Computed values

r²SCAN+U+rVV10 run on SrFe2(P2O7)2 in #2 finished: largest atomic moment = 4.06 μB, magnetisation = 0.00 T, lead of parallel spins over the best other order = -14 meV per magnetic atom
DFT-r2SCAN run on PaMnSi2 in Pnma finished: largest atomic moment = 2.62 μB, magnetisation = 0.00 T, size of the spin polarisation at Fermi level = 0.00 %, lead of parallel spins over the best other order = -18 meV per magnetic atom
DFT-r2SCAN run on KGdS2 in #166 finished: largest atomic moment = 6.97 μB, magnetisation = 0.00 T, lead of parallel spins over the best other order = -2 meV per magnetic atom
DFT-r2SCAN run on Pu2Al3Si4 in #64 finished: largest atomic moment = 4.97 μB, magnetisation = 0.77 T, size of the spin polarisation at Fermi level = 71 %, lead of parallel spins over the best other order = 22 meV per magnetic atom
DFT-HSE06 run on Cu2GaS3 in Cc finished: largest atomic moment = 0.22 μB, magnetisation = 0.09 T
r²SCAN+rVV10 run on PdB26N27 in #1 finished: largest atomic moment = 0.28 μB, magnetisation = 0.00 T, lead of parallel spins over the best other order = -9 meV per magnetic atom
DFT-r2SCAN run on D03 Fe3Ga finished: largest atomic moment = 2.71 μB, magnetisation = 1.84 T, size of the spin polarisation at Fermi level = 72 %, lead of parallel spins over the best other order = 112 meV per magnetic atom; vs expt.: ordered moment = 2.5 μB (for Fe)
DFT-r2SCAN run on Tb3NiSi2 in Pnma (remark: 4f moments left out; the magnetic order is undecided) finished: largest atomic moment = 0.09 μB, magnetisation = 0.08 T, size of the spin polarisation at Fermi level = 22 %
r²SCAN+U run on double perovskite Ca2FeTaO6 finished: largest atomic moment = 4.03 μB, magnetisation = 0.00 T, lead of parallel spins over the best other order = -19 meV per magnetic atom
vdW-DF-cx run on CrSe2 in #164 finished: largest atomic moment = 2.08 μB, magnetisation = 0.00 T, size of the spin polarisation at Fermi level = 0.00 %, lead of parallel spins over the best other order = -11 meV per magnetic atom
DFT-r2SCAN run on CaCo2P2 in #139 finished: largest atomic moment = 0.73 μB, magnetisation = 0.23 T, size of the spin polarisation at Fermi level = 21 %, lead of parallel spins over the best other order = 4 meV per magnetic atom; vs expt.: ordered moment = 0.35 μB (single crystal, for Co, 4.2 K, zero-field 59Co NMR)
DFT-r2SCAN run on Ba3Ru2O9 in #167 finished: largest atomic moment = 0.94 μB, magnetisation = 0.23 T, size of the spin polarisation at Fermi level = 100 %, lead of parallel spins over the best other order = 9 meV per magnetic atom